DFT results

At the r2SCAN+U level, the strontium cobalt ruthenium oxide Sr2CoRuO6 (space group C2/m) shows a theoretical density of 5.98 g/cm³ and a formation energy ΔEcp relative to the most competing phases of -4 meV atom⁻¹.
At the DD-RSH-CAM level, K2NaAlF6 (space group Fm-3m) shows a calculated bandgap energy of 14.2 eV.
At the r2SCAN+rVV10 level, CsAg2CuSe3 (space group P42/mmc) shows a theoretical density of 5.94 g/cm³, a cohesive energy of the solid of 3.21 eV per atom and a DOS at EF of 0.503 per eV per atom.
According to PBEsol, the lithium copper zirconium sulfide LiCuZr2S4 (space group P2/m) has a volume of 16 Å^3/atom.
According to r2SCAN+U, the tungsten chloride WCl3 (space group Pm-3m) has a largest atomic magnetic moment of 1.90 μB, a magnetization of 0.00 T and an energy gain of the FM state over the most stable alternative spin configuration of -171.1 meV per magnetic atom.
At the PBE level, GdPS (space group Pnma) shows a largest atomic magnetic moment of 6.90 μB, a magnetization of 0.00 T, a spin polarization ratio at the Fermi energy (absolute value) of 0.0 % and an energy gain of the FM state over the most stable alternative spin configuration of -6 meV per magnetic atom.
At the DD-r2SCANH level, LiSiBO4 (space group R3) shows a DD-r²SCANH direct–fundamental gap difference Eg,dir − Eg of 0.14 eV.
At the HSE06 level, the cesium potassium zinc telluride CsKZnTe2 (space group I4mm) shows a calculated bandgap energy of 2.5 eV.
According to HSE06, the cesium magnesium arsenide CsMgAs (space group P4/nmm) has a calculated lowest direct bandgap of 1.92 eV.
According to r2SCAN+rVV10, intermetallic MnGa2 (space group Cmmm) has an E_form of -0.1 eV per atom.
At the PBE0 level, the lithium iron fluoride LiFeF4 (space group Cmmm) shows a largest atomic magnetic moment of 4.07 μB, a magnetization of 0.00 T and an energy gain of the FM state over the most stable alternative spin configuration of -1 meV per magnetic atom.
According to r²SCAN, double perovskite Ca2InOsO6 has an E_form of -2.2 eV per atom.
At the r²SCAN level, the rhodium iridium boride Rh5Ir4B (space group P-6m2) shows a theoretical density of 16.25 g/cm³, a formation energy ΔEcp relative to the most competing phases of 42 meV atom⁻¹, a cohesive energy of the solid of 6.26 eV per atom and a DOS at EF of 1.09 per eV per atom.
According to r²SCAN, the rubidium sodium gadolinium fluoride Rb2NaGdF6 (space group I4/m) has a theoretical density of 4.39 g/cm³, a formation energy ΔEcp relative to the most competing phases of 20 meV atom⁻¹ and a cohesive energy of the solid of 4.72 eV per atom.
At the r2SCAN+rVV10 level, CsBr2F (space group Amm2) shows a volume of 35 Å^3/atom.
According to r2SCAN+U, double perovskite Ca2FeWO6 (space group P21/c) has a net spin moment of 0.0 μ_B/atom.
According to PBE, Zn3TeO6 (space group R-3) has an E_form of -1.2 eV per atom.
At the PBEsol+DMFT at 600 K with a fixed double counting, paramagnetic level, the cobalt rhodium oxide CoRhO4 (space group P2/m) (double counting: fixed, kelvin: 600) shows a calculated paramagnetic-phase band gap from dynamical mean-field theory of 0.0 eV, a DMFT quasiparticle mass enhancement m*/mb of 1.5, a linear specific-heat coefficient γ (DMFT, per f.u.) of 22.5 mJ/(mol K²), a largest long-lived local moment of the paramagnet along a single axis from dynamical mean-field theory of 0.5 μB and a largest single-axis instantaneous local moment from dynamical mean-field theory of 1.47 μB.
At the HSE06 level, the lithium aluminum sulfide LiAlS2 (space group I-42d) shows a calculated lowest direct bandgap of 4.55 eV.
According to PBE, intermetallic Zr3Nb6Ga (space group P4/mmm) has an E_form of -0.1 eV per atom.
According to r²SCAN, Li4SiO4 (space group P-421c) has a theoretical density of 2.41 g/cm³, a formation energy ΔEcp relative to the most competing phases of 58 meV atom⁻¹ and a cohesive energy of the solid of 4.98 eV per atom. Experiment gives Li4SiO4 (P21/m) a density of 2350 kg/m³ (298 K, theoretical density).
According to r²SCAN, Ca2PCl (space group R-3m) has a net spin moment of 0.0 μ_B/atom.
According to HSE06, the scandium aluminum oxide ScAl3O6 (space group R3) has a volume of 9 Å^3/atom.
According to PBE, intermetallic TaIr3 (space group P63/mmc) (no spin) has a volume of 15 Å^3/atom. When TaIr3 (Pm-3m) is measured, the volume is 14.67 Å³/atom (diffraction).
According to r²SCAN, intermetallic MgTa2Be3 (space group P63/mmc) has an E_form of 0.0 eV per atom.
At the r²SCAN level, Pb4CuO5 (space group C2/m) shows an E_form of -1.1 eV per atom.
According to r²SCAN, BaZrSiO5 (space group C2/c) has a theoretical density of 4.86 g/cm³, a formation energy ΔEcp relative to the most competing phases of 45 meV atom⁻¹ and a cohesive energy of the solid of 6.71 eV per atom.
At the r²SCAN level, the lanthanum iron molybdenum oxide La2FeMoO6 (space group P21/c) shows a theoretical density of 6.87 g/cm³, a formation energy ΔEcp relative to the most competing phases of 50 meV atom⁻¹ and a cohesive energy of the solid of 6.33 eV per atom.
At the HSE06 level, the strontium zinc hafnium nitride Sr2Zn2HfN4 (space group R-3m) shows a calculated bandgap energy of 1.7 eV.
According to r2SCAN+rVV10, RbCuZrS3 (space group Cmmm) has a theoretical density of 4.14 g/cm³, a formation energy ΔEcp relative to the most competing phases of 10 meV atom⁻¹ and a cohesive energy of the solid of 4.86 eV per atom.
At the r2SCAN+U level, SrMn(AsO4)2 (space group P-3) shows a volume of 13 Å^3/atom.
At the PBEsol level, the molybdenum boride MoB3 (space group P-6m2) shows a net spin moment of 0.0 μ_B/atom.